DFT results

We ran r2SCAN meta-GGA on a (0 1 0)-oriented surface of Re3Nd2B6 (C2/c) and found that its electron work function is 3.3 eV. When Sc2BaO (Pm) is calculated with r2SCAN meta-GGA, the V/N is 28 Å³/atom. When SnYBaP3 (Pnma) is calculated with r²SCAN+rVV10, the V/N is 27 Å³/atom. We ran HSE06 hybrid DFT on Ca2B2S5 (C2/c) and found that its net spin moment is 0.0 μ_B/atom. We ran r2SCAN meta-GGA on Mn5Si2 (Ibam) and found that its theoretical band gap E_g is 0.0 eV. When CaMo2F14 (R-3) is calculated with r²SCAN+U+rVV10, the V/N is 14 Å³/atom. We ran PET-MAD corrected by r²SCAN, by classical dynamics on tetragonal copper(I) sulfide (element: Cu, temperature: 600, vacancies: 2) and found that its log₁₀ D*(Cu) (value or upper bound, 600 K, 2% Cu vacancies, MD with a DFT-corrected MLIP) is -4.96 cm²/s, its base-10 logarithm of the copper ion conductivity (or its upper limit) at 600 K with 2% vacancies on the copper sublattice from molecular dynamics using a DFT-corrected interatomic potential is 0.52 S/cm and its activation energy for Cu diffusion with 2% Cu vacancies from MD with a DFT-corrected potential is 0.18 eV. We ran r2SCAN meta-GGA on In2Ti3N (R3m) (remark: the magnetic order is undecided) and found that its net spin moment is 0.0 μ_B/atom. We ran r2SCAN meta-GGA on a (10-14)-oriented surface of Ta4N3 (R-3m) and found that its surface energy is 2.8 J/m^2. When Ta7S (P4/nmm) is calculated with r²SCAN+D4, the D_calc is 15.24 g/cm³ and the electronic density of states at the Fermi level N(E_F) is 0.89 per eV per atom. We ran r2SCAN meta-GGA on Sn3CdAg7GdTe4Se8 (P1) and found that its theoretical min. direct gap is 0.33 eV. We ran r2SCAN meta-GGA on a (0001)-oriented surface of Sc6Cs2S9 (P-31m) and found that its electron work function is 1.3 eV. When FeSi (B20, P213) is measured, the bulk modulus is 160 GPa (powder, neutron diffraction). We ran r2SCAN meta-GGA on FeSi (iron monosilicide) (C2/m) and found that its B_0 is 167 GPa. When In2BiTe3 (P-3m1) is calculated with r²SCAN+rVV10, the V/N is 32 Å³/atom. When SrCuMg30O32 (P4/mmm) is calculated with r²SCAN+U (on a learned potential's structures, which DFT didn't relax again where its forces were small, with any size correction from that potential's own relaxations), the migration barrier E_m for 3D O diffusion by the vacancy mechanism is 2.25 eV. We ran r2SCAN meta-GGA on Ta12Lu4O35Se (Cm) and found that its theoretical E_g (with SOC) is 1.89 eV.